* Hg3S2Se (Cc): PBEsol cell volume per atom 26.6 Å3/atom
* HgCdSe2 (I-42d, #122): r2SCAN cell volume per atom 29.3 Å3/atom
* BaMg2Sb2 (I4/mmm, #139): LDA cell volume per atom 28.8 Å3/atom [lab value: BaMg2Sb2 (P-3m1): volume 31.92 Å³/atom (diffraction)]
* Mg2Zn2SSe3 (Fmm2, #42), SL with (m, n) = (1, 1): PET-OMAD-S+D3(BJ) (machine-learned potential) cell volume per atom 22.6 Å3/atom
* AgCuCdSnS4 (I-4, #82): PBEsol cell volume per atom 22.2 Å3/atom
* BaPtGaSn2 (I4mm): MACE-MPA-0 (machine-learned potential) cell volume per atom 25.9 Å3/atom
* Pb2Sn2TeSSe2 (Cm, #8), SL with (m, n) = (1, 1): r²SCAN+rVV10 cell volume per atom 28.7 Å3/atom
* LiPdAu (Imma, #74), SL with (m, n) = (1, 1): BLYP cell volume per atom 19.4 Å3/atom